With PBEsol, we obtain for Ga$_{2}$Al$_{2}$N$_{3}$P [Cm, monoclinic] (-2% uniaxial strain along [001]) a density of states within about 0.2 eV of the Fermi energy of 0.023 states/eV per atom, an E(ε) − E(0) of 3.124 meV/atom and a σ (uniaxial, tension positive) of -3.813 GPa.
With r²SCAN, we obtain for Fe$_{2}$Pd$_{9}$Bi [I4/mmm, tetragonal] (remark: not the ground state) a net magnetization of 0.76 Bohr magnetons per atom.
Calculations on MnIr$_{5}$Al$_{4}$ [P4/mmm, tetragonal] with PBEsol yield a crystal density of 13.88 g cm⁻³, an avg. NN distance r$_{NN}$ of 2.576 angstrom, a unit-cell edge length a of 2.999 angstrom, a length of lattice vector c of 14.95 angstrom and a mean distance between the Ir site and its first-shell neighbors of 2.690 angstrom.
Calculations on YCu$_{2}$BiO$_{2}$Se$_{2}$ [Cmm2, orthorhombic] (at 15 GPa) with GW (G₀W₀@r²SCAN) yield a calculated direct band gap of 2.397 eV.
With GLLB-SC, we obtain for Rb3KZn2Pb2 [Pm] a calculated direct band gap of 1.244 eV.
Calculations on Pd$_{2}$Co$_{3}$Pt$_{2}$Ni [I$\bar{4}$m2, tetragonal] (+1.5% biaxial strain in the (100) plane, other dimensions held) with PBEsol (remark: doubtful: the cells may differ in a second way, such as a distortion that only some of them made, so their differences needn't come from the stated change) yield a density of states within about 0.2 eV of the Fermi energy of 1.216 states/eV per atom.
Calculations on In$_{2}$BiP [P$\bar{4}$m2, tetragonal] with PBEsol+D3 yield a ΔH$_{f}$ of -0.01 eV/atom.
Calculations on MnSi$_{2}$ (manganese disilicide) [Fm$\bar{3}$m, cubic] with PET-OMat-S (machine-learned potential) yield an arithmetic mean of the Voigt and Reuss shear moduli of 24.92 GPa, an E$_{Hill}$ of 70.37 GPa, an elastic constant C$_{11}$ of 145.5 GPa, an elastic constant C$_{12}$ of 126.8 GPa, an elastic constant C$_{44}$ of 46.77 GPa and a Poisson's ratio (Voigt–Reuss–Hill average) of 0.412.
Calculations on WMoSSe$_{3}$ [P2$_{1}$/m, monoclinic] (at 1.5 GPa) with GFN1-xTB (tight binding) yield a hole effective mass (harmonic mean over directions) of 0.787 mₑ.
With PBEsol, we obtain for Hf$_{3}$Ta$_{2}$C$_{3}$N$_{2}$ [I4/mmm, tetragonal] a crystal density of 14.02 g cm⁻³, an avg. NN distance r$_{NN}$ of 2.222 angstrom, a unit-cell edge length a of 3.176 angstrom, a length of lattice vector c of 22.58 angstrom and a mean Ta-site bond distance (CN = 6) of 2.241 angstrom.
With PBEsol+D3(BJ), we obtain for CuAl$_{2}$PSe$_{2}$ [I$\bar{4}$m2, tetragonal] a calculated direct band gap of 0.906 eV.
Calculations on Hf$_{6}$InGaN [P3m1, trigonal] with PBEsol yield a bulk modulus K of 130 GPa.
With r²SCAN, we obtain for Hf$_{3}$B$_{2}$N [P$\bar{3}$m1, trigonal] (+1.2% uniaxial strain along [0001]) a unit-cell edge length a of 3.303 angstrom, a length of lattice vector c of 8.376 angstrom, a crystal density of 11.98 g cm⁻³, an avg. NN distance r$_{NN}$ of 2.353 angstrom, a shortest B–neighbor distance in the first coordination shell of 2.380 angstrom and a distance from B to its farthest first-shell neighbor of 2.384 angstrom.
With LMBJ, we obtain for monoclinic hafnium oxide [P2$_{1}$/c, monoclinic] a calculated direct band gap of 6.037 eV. In the lab, it shows a smallest direct gap of 5.61 eV (monoclinic, powder, 300 K, diffuse reflectance).
Calculations on LuBiC$_{3}$N$_{6}$ [R3, rhombohedral] (+2% biaxial strain in the (0001) plane) with PBEsol yield a conduction-band effective mass of 1.21 mₑ.
With optB88-vdW, we obtain for HfSnSe4 [P-1] (P-1 order with 50% unlike pairs) (remark: doubtful: it includes the strain energy of another functional's geometry) a relative energy vs. C2/m ordering of -14.92 meV/atom.